Ba3GaSn3 [C2/m] was studied in DFT (r2SCAN), where its shear modulus μ equals 18.1 GPa, its Young's modulus E equals 45.2 GPa, its Poisson coefficient equals 0.25, its volumetric mass density equals 5.57 g/cc, its K equals 30.0 GPa and its A^U equals 0.40.
Within DFT (r2SCAN), BaYNi2P2 [P-3m1] is found to have a shear modulus μ of 49.4 GPa, a Young's modulus E of 127 GPa, a Poisson coefficient of 0.29, a volumetric mass density of 5.82 g/cc, a K of 97.8 GPa and an A^U of 0.09.
Within DFT (r2SCAN), ordered Sr2Mg0.5Zn0.5 [P4/mmm] is found to have a shear modulus μ of 12.2 GPa, a Young's modulus E of 29.6 GPa, a Poisson coefficient of 0.22, a volumetric mass density of 3.02 g/cc, a K of 17.5 GPa and an A^U of 0.10.
C16H8Cl3Cu2N4S4Se4 [P-1] was studied in r2SCAN+rVV10, where its shear modulus μ equals 7.1 GPa, its Young's modulus E equals 18.8 GPa, its Poisson coefficient equals 0.33, its volumetric mass density equals 2.66 g/cc, its K equals 17.4 GPa and its A^U equals 3.3.
Within DFT (r2SCAN), Mg3Rh7P4 [C2/m] is found to have a shear modulus μ of 57.3 GPa, a Young's modulus E of 155 GPa, a Poisson coefficient of 0.35, a volumetric mass density of 7.52 g/cc, a K of 175 GPa and an A^U of 0.40.
Within DFT (r2SCAN), LiAgF4 [C2/c] is found to have a shear modulus μ of 22.1 GPa, a Young's modulus E of 56.2 GPa, a Poisson coefficient of 0.27, a volumetric mass density of 4.41 g/cc, a K of 38.4 GPa and an A^U of 1.0.
Ba3Pt2As4 [C2/m] was studied in r2SCAN+rVV10, where its shear modulus μ equals 32.0 GPa, its Young's modulus E equals 82.8 GPa, its Poisson coefficient equals 0.29, its volumetric mass density equals 7.79 g/cc, its K equals 65.0 GPa and its A^U equals 0.45.
Within r2SCAN+U, MgV(CO3)2 [R-3] is found to have a shear modulus μ of 68.4 GPa, a Young's modulus E of 173 GPa, a Poisson coefficient of 0.26, a volumetric mass density of 3.40 g/cc, a K of 115 GPa and an A^U of 1.0.
Within r2SCAN+rVV10, Sr2ZnP2 [Ibam] is found to have a shear modulus μ of 31.4 GPa, a Young's modulus E of 79.3 GPa, a Poisson coefficient of 0.26, a volumetric mass density of 4.06 g/cc, a K of 56.0 GPa and an A^U of 0.13.
Within DFT (r2SCAN), DyFeB4 [Pbam] is found to have a shear modulus μ of 192 GPa, a Young's modulus E of 437 GPa, a Poisson coefficient of 0.13, a volumetric mass density of 7.59 g/cc, a K of 197 GPa and an A^U of 0.13.
Within DFT (r2SCAN), Sc2Mo4Al3C3 [Cmcm] is found to have a shear modulus μ of 101 GPa, a Young's modulus E of 252 GPa, a Poisson coefficient of 0.25, a volumetric mass density of 5.77 g/cc, a K of 168 GPa and an A^U of 0.06.
Within DFT (r2SCAN), Ba2IrNbO6 [Fm-3m] is found to have a shear modulus μ of 92.8 GPa, a Young's modulus E of 239 GPa, a Poisson coefficient of 0.29, a volumetric mass density of 8.16 g/cc, a K of 186 GPa and an A^U of 0.24.
Y8BiSb5 [I-4] was studied in r2SCAN+rVV10, where its shear modulus μ equals 35.2 GPa, its Young's modulus E equals 90.2 GPa, its Poisson coefficient equals 0.28, its volumetric mass density equals 6.48 g/cc, its K equals 68.7 GPa and its A^U equals 0.31.
Within DFT (r2SCAN), LaNi4As2 [R-3m] is found to have a shear modulus μ of 33.2 GPa, a Young's modulus E of 92.3 GPa, a Poisson coefficient of 0.39, a volumetric mass density of 8.16 g/cc, a K of 139 GPa and an A^U of 41.
Within DFT (r2SCAN), Ir2Ga9 [Pc] is found to have a shear modulus μ of 60.3 GPa, a Young's modulus E of 153 GPa, a Poisson coefficient of 0.27, a volumetric mass density of 9.32 g/cc, a K of 108 GPa and an A^U of 0.36.
MoCrRh6 [P4/mmm] was studied in DFT (r2SCAN), where its shear modulus μ equals 161 GPa, its Young's modulus E equals 400 GPa, its Poisson coefficient equals 0.25, its volumetric mass density equals 11.5 g/cc, its K equals 262 GPa and its A^U equals 0.34.
Within DFT (r2SCAN), Mg2Rh3Sn2 [R3m] is found to have a shear modulus μ of 58.7 GPa, a Young's modulus E of 153 GPa, a Poisson coefficient of 0.30, a volumetric mass density of 8.12 g/cc, a K of 129 GPa and an A^U of 0.08.
Within DFT (r2SCAN), Ba3B6O11(OH)2 [Pc] is found to have a shear modulus μ of 36.9 GPa, a Young's modulus E of 96.0 GPa, a Poisson coefficient of 0.30, a volumetric mass density of 4.11 g/cc, a K of 77.6 GPa and an A^U of 0.96.
Ca4Al2(CO3)(OH)12·5H2O [P1] was studied in r2SCAN+rVV10, where its shear modulus μ equals 22.0 GPa, its Young's modulus E equals 57.1 GPa, its Poisson coefficient equals 0.30, its volumetric mass density equals 2.28 g/cc, its K equals 45.1 GPa and its A^U equals 1.1. Experimentally, it has a density of 2.17 g/cm³ (monocarboaluminate).
Within DFT (r2SCAN), Sc3PdAl3Ge2 [P-62m] is found to have a shear modulus μ of 70.5 GPa, a Young's modulus E of 174 GPa, a Poisson coefficient of 0.23, a volumetric mass density of 4.94 g/cc, a K of 109 GPa and an A^U of 0.27.
Within DFT (r2SCAN), Y5Ir2O12 [C2/m] is found to have a shear modulus μ of 69.8 GPa, a Young's modulus E of 183 GPa, a Poisson coefficient of 0.31, a volumetric mass density of 6.74 g/cc, a K of 163 GPa and an A^U of 0.25.
Within DFT (r2SCAN), Ca3InAs2N [Immm] is found to have a shear modulus μ of 42.3 GPa, a Young's modulus E of 104 GPa, a Poisson coefficient of 0.23, a volumetric mass density of 4.30 g/cc, a K of 65.7 GPa and an A^U of 0.40.
Within DFT (r2SCAN), Sc5Co4Si10 [P4/mbm] is found to have a shear modulus μ of 79.3 GPa, a Young's modulus E of 200 GPa, a Poisson coefficient of 0.26, a volumetric mass density of 4.41 g/cc, a K of 139 GPa and an A^U of 0.18.
Within DFT (r2SCAN), CaScAl4 [F-43m] is found to have a shear modulus μ of 56.4 GPa, a Young's modulus E of 136 GPa, a Poisson coefficient of 0.20, a volumetric mass density of 2.74 g/cc, a K of 76.2 GPa and an A^U of 0.01.
Within DFT (r2SCAN), La4Ni2InB6 [R-3m] is found to have a shear modulus μ of 71.3 GPa, a Young's modulus E of 168 GPa, a Poisson coefficient of 0.18, a volumetric mass density of 6.86 g/cc, a K of 85.9 GPa and an A^U of 0.55.
Within DFT (r2SCAN), Zr4BiSb [I4mm] is found to have a shear modulus μ of 26.1 GPa, a Young's modulus E of 72.5 GPa, a Poisson coefficient of 0.39, a volumetric mass density of 8.27 g/cc, a K of 108 GPa and an A^U of 4.0.
CoAs [Pnma] was studied in DFT (r2SCAN), where its shear modulus μ equals 86.1 GPa, its Young's modulus E equals 219 GPa, its Poisson coefficient equals 0.27, its volumetric mass density equals 8.42 g/cc, its K equals 160 GPa and its A^U equals 0.25. In the lab, CoAs (Pnma) shows a density of 8.22 g/cm³ (300 K) and a bulk modulus of 123 GPa (MnP-type orthorhombic, high-pressure diffraction).
Ba2InGa2Sb4 [C2/m] was studied in r2SCAN+rVV10, where its shear modulus μ equals 21.3 GPa, its Young's modulus E equals 53.8 GPa, its Poisson coefficient equals 0.26, its volumetric mass density equals 6.12 g/cc, its K equals 36.3 GPa and its A^U equals 0.88.
Within r2SCAN+U, MnFe3(PO4)4 [Pm] is found to have a shear modulus μ of 50.5 GPa, a Young's modulus E of 118 GPa, a Poisson coefficient of 0.17, a volumetric mass density of 3.64 g/cc, a K of 59.4 GPa and an A^U of 0.49.
Fe2CoB2 [Immm] was studied in DFT (r2SCAN), where its shear modulus μ equals 124 GPa, its Young's modulus E equals 317 GPa, its Poisson coefficient equals 0.28, its volumetric mass density equals 7.36 g/cc, its K equals 241 GPa and its A^U equals 0.79.
Within DFT (r2SCAN), AlTiN2 [P4/mmm] is found to have a shear modulus μ of 203 GPa, a Young's modulus E of 490 GPa, a Poisson coefficient of 0.21, a volumetric mass density of 4.74 g/cc, a K of 279 GPa and an A^U of 0.13. Experiment gives Ti0.5Al0.5N (alloy) a Young's modulus of 450 GPa (film, sputtered coating, approximate value, residual stress -1.5 GPa).
Mg4GaSn3 [P4/mmm] was studied in DFT (r2SCAN), where its shear modulus μ equals 13.2 GPa, its Young's modulus E equals 36.4 GPa, its Poisson coefficient equals 0.38, its volumetric mass density equals 4.87 g/cc, its K equals 51.2 GPa and its A^U equals 0.75.